r2SCAN predicts that LiMgBN₂ (I-4m2) has an elastic Debye temperature of 536.2 K.
As measured, C6H6S6 (P21/c) has a = 8.111, b = 6.146, c = 10.242 Å (293 K, X-ray diffraction, on the paper's own axes). HSE06+D3 gives C6H6S6 (P21/c) (at 6 GPa) a lattice constant a of 7.527 Å, a lattice constant b of 5.684 Å, a lattice constant c of 9.318 Å, a density of 2.296 g/cm³, a mean distance to the nearest neighbour of 1.304 Å and a shortest distance from C to its first shell of neighbours of 1.081 Å.